As measured, CaCuP (hexagonal, planar Cu-P sheets, P63/mmc) has an optical gap of 2.5 eV (film, optical transmission and reflection).
Q: What does hybrid DFT (HSE06) give for CaCuP (space group P6₃/mmc) (remark: doubtful)?
A: The computed bandgap energy is 0.65 eV.